DFT results

| Compound | Symmetry | Case | Theory | Remark | Magnetic moment per atom [Bohr magnetons per atom] | lab value |
|---|---|---|---|---|---|---|
| monoclinic MgCd₂CoO₄ | Cm, monoclinic | -4.5% uniaxial strain parallel to [001] | DFT-r2SCAN | - | 0.00 | - |
| FePtNi | P3m1 | +1% biaxial strain in the (0001) plane | DFT (LDA) | - | 1.22 | - |
| CrFe2V2Si3 | Ibam | - | DFT-PBE | - | 0.46 | - |
| Mg7Mn | Fm-3m | - | DFT-PBEsol | not the ground state | 0.45 | - |
| cubic TiCo₂ | Fd3̄m, cubic | at the lattice parameters of ZrCo₂ | DFT-PBEsol | - | 0.44 | - |
| monoclinic CrTiCN | Cm, monoclinic | +1.5% (001) biaxial strain, out-of-plane dimension fixed | DFT (LDA) | - | 0.00 | - |
| BaMnGe | P4/nmm | -2.4% biaxial strain in the (001) plane, other dimensions held | vdW-DF-cx | - | 0.00 | - |
| monoclinic VSnAs₂Cl₂ | P2/m, monoclinic | at 1.5 GPa | rVV10 | - | 0.14 | - |
| Mn2Cu3 | C2/m | +2% biaxial strain in the (001) plane | DFT (LDA) | - | 1.26 | - |
| L21 Co₂MnSi | - | - | LAK | - | 1.25 | saturation moment per atom 1.268 μB (L2_1 full Heusler, 4 K, neutron diffraction) |
| tetragonal FePtNi₆ | P4/mmm, tetragonal | - | DFT-PBE | - | 0.86 | - |
| MgCu3Ni4O8 | R-3m | - | PBE+U | - | 0.31 | - |
| Ti2CoCu | P4/mmm | - | WC | - | 0.10 | - |
| W2CoAg | Pmmm | - | LAK | - | 0.41 | - |
| monoclinic Co₅Pd | Cm, monoclinic | ferromagnetic order | DFT (LDA) | - | 1.39 | - |
| ZnFe2O4 | I41/amd | on the lattice of CdFe2O4 | PBE0 | - | 0.00 | - |
| MnS | Fm-3m | - | DFT-PBEsol | not the ground state | 2.11 | - |
| cubic Fe₃AlC | Pm3̄m, cubic | at the lattice parameters of Ti₃AlC | DFT-PBE | - | 1.30 | - |
| CrI₂ | - | 2D sheet | revPBE | - | 1.33 | - |
| trigonal Ta₂NbMoCo₈ | P3m1, trigonal | +0.8% uniaxial strain parallel to [0001] | DFT-PBEsol | - | 0.42 | - |
| Fe3TlTe3 | P63/m | +1% uniaxial strain along [0001] | DFT-PBEsol | - | 0.87 | - |
| monoclinic Mg₂MnVF₁₀ | P2₁/c, monoclinic | - | PBE+U | - | 0.00 | - |
| rhombohedral Mn₃SnN | R3̄m, rhombohedral | (0001)-plane biaxial strain: +2.4% | PW91 | - | 0.00 | unstrained Mn3SnN (perovskite, Pm-3m): saturation moment per atom 0.396 μB (ferromagnetic, per Mn atom) |
| trigonal RuBiCl | P3m1, trigonal | at the lattice parameters of NbBiCl | rev-vdW-DF2 | - | 0.65 | - |